First-principles data

SiO2 (I41/amd)
functional: SCAN
mean atomic volume: 8.5 A^3/atom
experiment: SiO2 (P3221): volume 12.56 Å³/atom (298 K, diffraction)